Computed values

compound, space group, case, functional, remark, result, measured
Cd8Se5Te3, P3m1, "neutral Cd vacancy (site 2 of 8), 48-atom cell, from the pure elements", PET-OMat-S (machine-learned potential), -, ΔEf 2.03 eV, -
Sc4AuSe3, P2/c, -, r2SCAN, -, smallest interatomic separation 2.719 Å, -
TbIr2Ge2, P4/nmm, "(100) surface, 6.3 Å film", PET-OMat-S (machine-learned potential), -, surface energy per unit area 1.32 J m-2, -
AgCrTe2, R-3m, "(11-20) facet, 5.9 Å film", MGGAC, -, net magnetic moment μ 0.75 μ_B/atom, -
YbBi2O4Br, P4/mmm, "neutral interstitial Br, 32-atom cell, from the pure elements", SevenNet-l3i5 (machine-learned potential), doubtful: the result may have an error that comes from the set-up or the analysis, ΔEf 2.35 eV, -
Pd8AuSn2, C2/m, -, HSE06, doubtful: it includes the strain energy of another functional's geometry, formation enthalpy -0.50 eV atom⁻¹, -
Hf6TiC7, R-3m, "neutral H interstitial, 42-atom cell", HSE06, -, electronic density of states near the Fermi level (within about 0.4 eV) 0.104 states/eV per atom, -
HgZn2SSe2, I-4m2, "neutral Se-on-S antisite, 30-atom cell, from the pure elements", WC, doubtful: it includes the strain energy of another functional's geometry, ΔEf 0.34 eV, -
AuCu2, I4/mmm, "(110) surface, 6.5 Å film", WC, doubtful: it includes the strain energy of another functional's geometry, surface energy per unit area 1.59 J m-2, -
PtAu, P4/nmm, -, PBEsol, -, electronic density of states near the Fermi level (within about 0.2 eV) 0.974 states/eV per atom; ⟨vF⟩ 3.841 10⁵ m/s, -
M'-YTaO4, -, "In replacing Ta, 1 in 4", r2SCAN, -, computed largest gap near EF 3.836 eV; computed HOMO-LUMO gap 0.635 eV, "YTaO4 (P2/c): optical gap = 5.1 eV (at an unstated temperature, from absorption and luminescence, on a powder)"
Sc2Sb, -, "film, in (101) orientation,, about 7 Å thick, with Lu for the outermost Sc", HSE06, -, work function φ 3.29 eV, -
Sr2AgGe2, C2/m, "neutral Ag vacancy, 30-atom cell", WC, -, electronic density of states near the Fermi level (within about 0.4 eV) 0.439 states/eV per atom, -
Pt4Pd3Al, C2/m, -, HSE06, -, electronic density of states near the Fermi level (within about 0.4 eV) 0.721 states/eV per atom, -
ε-Ti2N, P42/mnm, "neutral Ti vacancy, 24-atom cell, Ti-rich", PET-MAD-S 1.6 (machine-learned potential), -, ΔEf 3.53 eV, -
beta-CuI, P-3m1, "atomically thin sheet, 2 layers", r²SCAN+D3(BJ), -, hole effective mass (harmonic mean over directions) 0.568 mₑ, -